Compound	Symmetry	Case	measured	Functional	Result
hcp Au	-	-	a = 2.9, c = 4.88 Å (diffraction); Au (fcc, Fm-3m): density = 19.29 g/cm³ (293 K)	PBEsol	lattice parameter a 2.877 Å; unit-cell edge length c 4.828 Å; density 18.90 g/cm3; avg. NN distance r_NN 2.877 Å; shortest interatomic contact 2.877 Å
hexagonal CrMo2NbN4	P-6m2, #187	-	-	PBEsol	lattice parameter a 2.816 Å; unit-cell edge length c 11.09 Å
famatinite-type Cu3AsSe4	-	Si-for-As substitution (SiAs), 1/4 substitution	-	PBE	lattice parameter a 5.609 Å; unit-cell edge length c 11.16 Å; avg. dopant–NN distance (4 neighbors) 2.347 Å; relative variation of the volume per atom -1.368 %
trigonal MoSSe	P3m1, #156	-	MoSSe (P3m1): a = 3.25 Å (film, 1 layer, 13 K, STM height profile)	r²SCAN+D3(BJ)	lattice parameter a 3.234 Å; unit-cell edge length c 25.36 Å; density 5.987 g/cm3; avg. NN distance r_NN 2.445 Å; average layer-to-layer distance 6.339 Å
monoclinic Sn2Sb2Te5	Cm, #8	-	-	PBEsol	lattice parameter a 13.68 Å; length of lattice vector b 6.186 Å; unit-cell edge length c 9.686 Å; density 6.395 g/cm3; avg. NN distance r_NN 2.969 Å; conventional-cell β 134.8 deg
Li4PdCdIn2	R3m	Mg substituting for Cd, 1 in 4	-	PBE	lattice parameter a 4.654 Å; unit-cell edge length c 22.94 Å; avg. dopant–NN distance (14 neighbors) 3.096 Å; relative variation of the volume per atom 0.238 %
MoSTe	-	sheet	-	PBEsol	lattice parameter a 3.314 Å; avg. NN distance r_NN 2.507 Å; thickness between the outermost atoms 3.369 Å; mean bond length at the S site for 3-fold coordination 2.412 Å
orthorhombic NiPdGeSi	Pmn2_1, #31	-	-	PBE	lattice parameter a 3.361 Å; length of lattice vector b 5.713 Å; unit-cell edge length c 6.028 Å; density 7.629 g/cm3; avg. NN distance r_NN 2.407 Å; shortest interatomic contact 2.359 Å
half-Heusler BiPtLa	F-43m, #216	-	a = 6.867 Å	PBE	lattice parameter a 6.972 Å; density 10.64 g/cm3; avg. NN distance r_NN 3.019 Å; mean bond length at the La site for 4-fold coordination 3.019 Å
graphite (C)	P63/mmc	O substituting for C (site 1 of 2), under +3% of biaxial strain in the (0001) plane, 1 in 48	-	rVV10	lattice parameter a 2.544 Å; unit-cell edge length c 6.730 Å
tetragonal SnCoCu2S4	I-42m, #121	Cr-for-Co substitution (CrCo), 1/4 substitution	-	r2SCAN	lattice parameter a 5.400 Å; unit-cell edge length c 10.73 Å; avg. dopant–NN distance (4 neighbors) 2.367 Å; relative variation of the volume per atom 1.040 %
orthorhombic Hg2SrSi2	Imm2, #44	at a (001) biaxial strain of -1.2%, indices referred to the ordered structure's axes	-	PBE	lattice parameter a 4.013 Å; length of lattice vector b 5.168 Å; unit-cell edge length c 11.35 Å